When Al2As3Ga (space group Imm2, #44) is calculated with r²SCAN, the lattice constant a is 4.014 angstrom, the b-axis length is 12.04 angstrom, the unit-cell edge length c is 5.671 angstrom, the ρ_calc is 4.223 g/cm3, the mean nearest-neighbor separation is 2.456 angstrom and the minimum distance between any two atoms is 2.455 angstrom.

Experiment gives LaBr2 (P63/mmc) a = 4.099, c = 13.9 Å (diffraction). We ran PBE+D3(BJ) on 2H-LaBr2 (space group P63/mmc) and found that its lattice constant a is 4.078 angstrom, its unit-cell edge length c is 13.70 angstrom, its ρ_calc is 5.030 g/cm3, its mean nearest-neighbor separation is 3.036 angstrom and its mean layer spacing is 6.847 angstrom.

When BiS4V (space group P-6m2, #187) is calculated with PBE+D3(BJ), the lattice constant a is 3.407 angstrom and the unit-cell edge length c is 12.00 angstrom.

When AlGaN5Sc3 (space group I4mm, #107) is calculated with r²SCAN, the lattice constant a is 3.111 angstrom, the unit-cell edge length c is 21.84 angstrom, the ρ_calc is 4.740 g/cm3, the mean nearest-neighbor separation is 2.127 angstrom and the mean nearest-neighbour (NN) distance of aluminum for a coordination number of 6 is 2.159 angstrom.

When Ga substituting for Si (8-fold site) in YbScSi2 (space group Amm2) (under +0.75% of biaxial strain in the (100) plane (on the ordered crystal's own axes), 6.25% Ga) is calculated with GGA-PBE, the lattice constant a is 3.751 angstrom, the b-axis length is 4.245 angstrom, the unit-cell edge length c is 10.46 angstrom, the average nearest-neighbor distance at the 2-coordinate dopant site is 2.493 angstrom and the atomic volume change ΔΩ/Ω_0 is 0.433 %.

When AuPd2Sn2 (space group P3m1, #156) is calculated with GGA-PBEsol, the lattice constant a is 4.444 angstrom and the unit-cell edge length c is 5.600 angstrom.

We ran GGA-PBEsol on Ge substituting for Al (site 2 of 2) in In3GaAl2N6 (space group Cm) (1 in 6) and found that its lattice constant a is 12.27 angstrom, its b-axis length is 3.321 angstrom, its unit-cell edge length c is 7.991 angstrom, its average nearest-neighbor distance at the 4-coordinate dopant site is 1.922 angstrom and its atomic volume change ΔΩ/Ω_0 is 0.977 %.

Measurements on In2O3 (R-3c) find a = 5.487, c = 14.51 Å (α, corundum) and a density of 7.31 g/cm³ (corundum type, calculated from cell). We ran GGA-PBE on rh-indium(III) oxide and found that its lattice constant a is 5.581 angstrom, its unit-cell edge length c is 14.77 angstrom, its ρ_calc is 6.945 g/cm3, its mean nearest-neighbor separation is 2.158 angstrom and its mean nearest-neighbour (NN) distance of indium for a coordination number of 6 is 2.224 angstrom.

When Mg incorporated on the Ti sublattice in FeB-type titanium monosilicide (space group Pnma, #62) (6.25% Mg-doped) is calculated with LDA, the lattice constant a is 6.465 angstrom, the b-axis length is 3.593 angstrom, the unit-cell edge length c is 4.947 angstrom, the average nearest-neighbor distance at the 7-coordinate dopant site is 2.649 angstrom and the atomic volume change ΔΩ/Ω_0 is 1.094 %.

When a two-dimensional structure of ordered InSe0.75S0.25 is calculated with GGA-PBEsol, the lattice constant a is 3.948 angstrom, the b-axis length is 6.830 angstrom and the geometric thickness (center to center of the outermost atoms) is 5.384 angstrom.

When EuO2Sr (space group P4/mmm, #123) is calculated with GGA-PBE, the lattice constant a is 3.627 angstrom, the unit-cell edge length c is 5.142 angstrom, the ρ_calc is 6.669 g/cm3, the mean nearest-neighbor separation is 2.564 angstrom and the minimum distance between any two atoms is 2.564 angstrom.

We ran r²SCAN on CGeSi5Sn (space group P1, #1) and found that its lattice constant a is 3.753 angstrom, its b-axis length is 6.564 angstrom and its unit-cell edge length c is 6.568 angstrom.

When ordered Hf0.5Zr0.5O2 (space group P21, #4) is calculated with GGA-PBE, the lattice constant a is 5.176 angstrom, the b-axis length is 5.226 angstrom and the unit-cell edge length c is 5.362 angstrom.

We ran GGA-PBEsol on Zn incorporated on the Al sublattice in AlGaIn2O6 (space group P-6m2, #187) (1/4 substitution) and found that its lattice constant a is 3.311 angstrom, its unit-cell edge length c is 11.99 angstrom, its average nearest-neighbor distance at the 5-coordinate dopant site is 2.007 angstrom and its atomic volume change ΔΩ/Ω_0 is 1.136 %.

We ran r²SCAN on As incorporated on the Se sublattice in CdHg2SeTe2 (space group P3m1, #156) (1/4 substitution) and found that its lattice constant a is 4.518 angstrom, its unit-cell edge length c is 11.19 angstrom, its average nearest-neighbor distance at the 4-coordinate dopant site is 2.595 angstrom and its atomic volume change ΔΩ/Ω_0 is -0.938 %.

When GeMg4O8Sn (space group P3m1, #156) is calculated with GGA-PBE, the lattice constant a is 6.119 angstrom and the unit-cell edge length c is 5.150 angstrom.

We ran r²SCAN on CGe2Si2Sn (space group P1, #1) and found that its lattice constant a is 3.752 angstrom, its b-axis length is 7.583 angstrom and its unit-cell edge length c is 8.523 angstrom.

When ordered NaCl0.5Br0.5 (space group R-3m, #166) is calculated with GGA-PBE, the lattice constant a is 4.142 angstrom, the unit-cell edge length c is 20.31 angstrom, the ρ_calc is 2.664 g/cm3, the mean nearest-neighbor separation is 2.906 angstrom and the minimum distance between any two atoms is 2.881 angstrom.

When AlNb (space group Cmmm, #65) is calculated with GGA-PBEsol, the lattice constant a is 3.999 angstrom, the b-axis length is 12.87 angstrom, the unit-cell edge length c is 3.831 angstrom, the ρ_calc is 6.060 g/cm3, the mean nearest-neighbor separation is 2.769 angstrom and the minimum distance between any two atoms is 2.769 angstrom.

When Ti3CN2 (space group P-3m1) is calculated with GGA-PBEsol, the lattice constant a is 2.995 angstrom, the unit-cell edge length c is 7.331 angstrom, the ρ_calc is 5.353 g/cm3, the mean nearest-neighbor separation is 2.109 angstrom and the minimum distance between any two atoms is 2.102 angstrom.

When C incorporated on the N sublattice (5-fold site) in Mg3N3V (space group Cmcm, #63) (1/12 substitution) is calculated with GGA-PBEsol, the lattice constant a is 7.702 angstrom, the b-axis length is 9.886 angstrom, the unit-cell edge length c is 4.403 angstrom, the avg. dopant–NN distance is 1.809 angstrom and the atomic volume change ΔΩ/Ω_0 is 1.497 %.

We ran GGA-PBEsol on MgZnO2 (space group P3m1) and found that its lattice constant a is 3.264 angstrom and its unit-cell edge length c is 10.29 angstrom.

We ran GGA-PBEsol on Ti substituting for Y in YSc2N3 (space group P-3m1) (1 in 6) and found that its lattice constant a is 3.231 angstrom, its unit-cell edge length c is 15.79 angstrom, its average nearest-neighbor distance at the 6-coordinate dopant site is 2.179 angstrom and its atomic volume change ΔΩ/Ω_0 is -2.493 %.

We ran PBE+D3(BJ) on As incorporated on the Se sublattice (next to 3 Pt) in PtS4Se2Sn2 (space group P3m1, #156) (1/8 substitution) and found that its lattice constant a is 3.718 angstrom, its unit-cell edge length c is 16.14 angstrom, its average nearest-neighbor distance at the 3-coordinate dopant site is 2.479 angstrom and its atomic volume change ΔΩ/Ω_0 is -1.223 %.